SrGeCl6 (space group R-3m) by PET-MAD-S 1.6 (machine-learned potential) -> atomic volume 30 Å³/atom
KSmO2 (space group R-3m) by PBEsol -> atomic volume 17 Å³/atom
Mg4SiGeO8 (space group F-43m), +1.5% biaxial strain in the (001) plane by PBEsol -> atomic volume 10 Å³/atom
Ge (space group R-3m) by vdW-DF3-opt2 -> atomic volume 20 Å³/atom; vs experimental value: Ge (Fd-3m): volume 22.63 Å³/atom (298 K, diffraction)